Simulation summary

tetragonal Ag2CuIn (P4/mmm) / HSE06 (remark: doubtful: it includes the strain energy of another functional's geometry) / heat of formation: -0.02 eV atom⁻¹
rhombohedral CsLiNaSb (R3m) / r²SCAN / heat of formation: -0.59 eV atom⁻¹
tetragonal HfPtZr (P4/nmm) / MS1 / heat of formation: -0.80 eV atom⁻¹
InAlPAs (P-4m2) / r²SCAN / heat of formation: -0.51 eV atom⁻¹
monoclinic F2NaS2 (C2/m) / HSE06 / heat of formation: -1.20 eV atom⁻¹
rhombohedral Ir3O8Ti (R-3) / LDA / heat of formation: -1.66 eV atom⁻¹
trigonal O2Sc2Se (P-3m1) / MS-PBEl / heat of formation: -2.95 eV atom⁻¹
hexagonal AsBa (P-6m2) / PBEsol / heat of formation: -1.01 eV atom⁻¹
rhombohedral Mo3Sb2Ta3 (R32) / rVV10 / heat of formation: 0.04 eV atom⁻¹
rhombohedral NNaO3 (R32) / PBEsol / heat of formation: -1.05 eV atom⁻¹ [measured: NNaO3 (R-3c): formation enthalpy -467.85 kJ/mol (298 K)]
SrSi2 (P4332) / r²SCAN / heat of formation: -0.42 eV atom⁻¹ [measured: SrSi2 (I41/amd): formation enthalpy -120.9 kJ/mol, or -0.4177 eV/atom (298 K, Knudsen effusion mass spectrometry and weight loss)]
monoclinic ordered Rb0.5K0.5TlBr0.5Cl1.5 (Pm) / HSE06 / heat of formation: -1.54 eV atom⁻¹
orthorhombic ordered In0.6Al0.4As0.8Sb0.2 (Imm2) / r²SCAN / heat of formation: -0.41 eV atom⁻¹
tetragonal BLiO2 (I-42d) / RPA@r2SCAN / heat of formation: -2.61 eV atom⁻¹ [measured: BLiO2 (P21/c): formation enthalpy -246.7 kcal/mol, or -2.674 eV/atom (298 K)]
tetragonal AgNb (P4/nmm) / HSE06 / heat of formation: 0.13 eV atom⁻¹
orthorhombic Pt4ScYZn6 (Immm) / HSE06 / heat of formation: -0.81 eV atom⁻¹
trigonal O6Pd2RaSr (P3m1) / LDA (remark: doubtful: it includes the strain energy of another functional's geometry) / heat of formation: -1.78 eV atom⁻¹
trigonal HfZn2 (P-3m1) / optB86b-vdW / heat of formation: -0.14 eV atom⁻¹
orthorhombic Ag3Si (Cmmm) / BEEF-vdW / heat of formation: 0.24 eV atom⁻¹
orthorhombic AgSn5 (Cmmm) / AM05 / heat of formation: 0.03 eV atom⁻¹
ZrRhPdAl (F-43m) / r2SCAN+D3(BJ)-ATM / heat of formation: -0.90 eV atom⁻¹
hexagonal GaRh6Sn4Zn (P6/mmm) / HSE06 / heat of formation: -0.54 eV atom⁻¹
monoclinic BiCsKScTe4 (P2/m) / LDA / heat of formation: -0.94 eV atom⁻¹
trigonal S5TeZr3 (P31m) / rVV10 / heat of formation: -1.55 eV atom⁻¹
rhombohedral As4Ga2In5Sb3 (R3m) / PBEsol / heat of formation: -0.13 eV atom⁻¹
hexagonal SeZr2 (P6_3/mmc) / optB88-vdW / heat of formation: -0.91 eV atom⁻¹
rhombohedral CdO7Zn6 (R3m) / r²SCAN / heat of formation: -1.54 eV atom⁻¹
tetragonal AsLaNi (I4_1md) / r2SCAN+rVV10 / heat of formation: -1.18 eV atom⁻¹
SrZn2GaGe (Imm2) / r2SCAN+rVV10 (remark: doubtful: it includes the strain energy of another functional's geometry) / heat of formation: -0.43 eV atom⁻¹
orthorhombic AuCNO (Cmcm) / MACE-MPA-0+D3(BJ) (machine-learned potential) / heat of formation: 0.25 eV atom⁻¹
tetragonal Br5Fr2NbSe (I4mm) / r²SCAN / heat of formation: -1.59 eV atom⁻¹
cubic OsTiTl2 (F-43m) / BEEF-vdW / heat of formation: 0.73 eV atom⁻¹